{"formula": "SrPd5Ga2", "sg": "Immm", "xc": "r²SCAN", "remark": "metallic, and in good metals electrons carry most of the heat", "bulk over shear modulus": 2.61, "longitudinal sound speed [km/s]": 4.36, "transverse sound speed [km/s]": 2.20, "mean sound speed [km/s]": 2.46, "Debye temperature [K]": 280, "minimum lattice thermal conductivity [W/(m K)]": 0.71}
{"formula": "hexagonal Ca2PtGe3", "sg": "P6/mmm", "xc": "r²SCAN", "reflectance (450 nm) [%]": 45, "reflectance (550 nm) [%]": 46, "reflectance (633 nm) [%]": 39, "reflectance (650 nm) [%]": 38}
{"formula": "tetragonal SrLa2Fe2O7", "sg": "I4mm", "xc": "r²SCAN+U", "magnetic moment [μB per atom]": 0.00}
{"formula": "monoclinic C5H7N9", "sg": "Pc", "xc": "r²SCAN+rVV10", "volume [Å³ per atom]": 9.9, "observed": "volume = 10.54 Å³/atom (200 K, diffraction)"}
{"formula": "MgPa2S5", "sg": "Pbam", "xc": "HSE06", "sizes of the largest moments within atomic spheres (Pa) [μB]": 0.79}
{"formula": "orthorhombic Y5SbS4", "sg": "Immm", "xc": "r²SCAN", "interband ε2 (3 eV)": 3.6, "interband ε2 (5 eV)": 5.1}
{"formula": "CsRb2K3F6", "sg": "C2/m", "xc": "HSE06", "calculated band gap [eV]": 7.68}
{"formula": "RbLiPbI4", "sg": "P21/m", "xc": "r²SCAN+rVV10", "nearest neighbours (Li–I) [Å]": 2.66, "nearest neighbours (Pb–I) [Å]": 3.17, "nearest neighbours (Rb–I) [Å]": 3.50}
{"formula": "orthorhombic MnPt3Al2", "sg": "Imma", "xc": "r²SCAN", "volume [Å³ per atom]": 14.4}
{"formula": "tetragonal Sc4Ni3Ru", "sg": "P4/mmm", "xc": "r²SCAN", "wavelength (dip in reflectance) [nm]": 540, "reflectance (dip in reflectance) [%]": 35}
{"formula": "orthorhombic AgP3O9", "sg": "C2221", "xc": "r²SCAN", "elastic constant (C44) [GPa]": 21.3, "elastic constant (C55) [GPa]": 13.7, "elastic constant (C66) [GPa]": 56.0}
{"formula": "monoclinic ytterbium oxyhydroxide", "xc": "HSE06", "calculated least direct gap [eV]": 4.64}